- hexagonal WTaSe2Te2 [P-6m2]: rev-vdW-DF2 lattice parameter a 3.487 Å, lattice constant c 13.48 Å, volumetric mass density 9.103 g/cm³, mean NN distance 2.673 Å
- La6PbSn [P4/mmm]: SevenNet-l3i5 (machine-learned potential) formation energy -0.46 eV per atom
- cubic Sr2CrGeO6 [Fm-3m], same cell size and shape as Sr2CrSnO6: r²SCAN+rVV10 net spin moment 0.20 Bohr magnetons per atom
- BiSe [P63/mmc]: PBE+D3(BJ) volume 26.8 Å³ per atom; vs lab value: BiSe (Fm-3m): volume = 26.87 Å³/atom (diffraction)
- Ti2SiGe [Pmmm]: PBEsol near-Fermi-level density of states (DOS, window half-width ≈ 0.2 eV) 0.581 states/eV per atom, Fermi-surface average of vF 3.837 10⁵ m/s
- hexagonal WMo7N8 [P-6m2], [1-100] axis strained uniaxially by -3%: PBEsol average Poisson strain 0.746 %
- monoclinic NbW2Mo [C2/m], ordered, space group C2/m, 67% unlike pairs: SCAN (remark: doubtful: it includes the strain energy of another functional's geometry) formation energy -0.04 eV per atom
- KIn2CAs [P4mm], on the lattice of KIn2CP: r²SCAN (remark: doubtful) near-Fermi-level density of states (DOS, window half-width ≈ 0.2 eV) 0.100 states/eV per atom
- tetragonal ScInN2 [P4/nmm]: r²SCAN CBM effective mass 0.36 m₀
- Sn2SbTaO6 [P4/mmm], at 8 GPa: PBE volume 13.7 Å³ per atom
- orthorhombic CaMgF4 [Cmmm], [100] axis strained uniaxially by +1.2%: HSE06@PBE theoretical bandgap 8.86 eV
- tetragonal SrLaGaO4 [I4mm], [110] axis strained uniaxially by -1%: PBEsol (remark: doubtful) hole eff. mass (directional harmonic avg.) 2.245 m₀
- orthorhombic YSc4GaN6 [Cmmm], +1.6% (010) biaxial strain: r²SCAN E_strain 6.934 meV atom⁻¹, mean in-plane stress (negative in compression) 5.687 GPa
- orthorhombic Eu2CrMnSb4 [Imm2]: PBEsol (remark: doubtful) net spin moment 0.06 Bohr magnetons per atom
- cubic KF [Fm-3m], ε = +2% along [001], all other strain components zero: r²SCAN+D3(BJ)-ATM E_strain 1.742 meV atom⁻¹, σ_uniaxial (tensile > 0) 1.437 GPa
- monoclinic Au3InSn [P2/m]: PBE theoretical bandgap 0.00 eV
- rhombohedral GaAlO3 [R3c], -0.75% (0001) biaxial strain: LDA theoretical bandgap 3.97 eV; vs lab value: GaAlO3 (alloy, R-3c): band gap = 6.45 eV (film, XPS energy-loss onset)
- D022 NbPd3 [I4/mmm], +0.8% biaxial strain in the (100) plane: PET-OMat-S (machine-learned potential) E_strain 1.218 meV atom⁻¹, mean in-plane stress (negative in compression) 1.607 GPa
- TiHf2NbO8 [Pmmm], +1.2% biaxial strain in the (100) plane: PBEsol (remark: doubtful) near-Fermi-level density of states (DOS, window half-width ≈ 0.4 eV) 0.274 states/eV per atom, spin polarization near EF 22.33 %
- cubic NbFeSb [F-43m]: PBE lowest optical phonon frequency at Γ (imaginary shown as negative) 200.9 cm⁻¹
- B6N5P [R32]: LDA (remark: doubtful: it includes the strain energy of another functional's geometry) formation energy -1.04 eV per atom
- monoclinic BaSrHfZrO6 [P2/m]: HSE06@PBE theoretical min. direct gap 5.405 eV
- PtIr3Si4 [P4mm]: PBEsol near-Fermi-level density of states (DOS, window half-width ≈ 0.2 eV) 0.546 states/eV per atom
- paraguanajuatite (Bi2Se3), -0.8% (0001) biaxial strain: PBE+D3(BJ) lowest optical phonon frequency at Γ (imaginary shown as negative) 43.15 cm⁻¹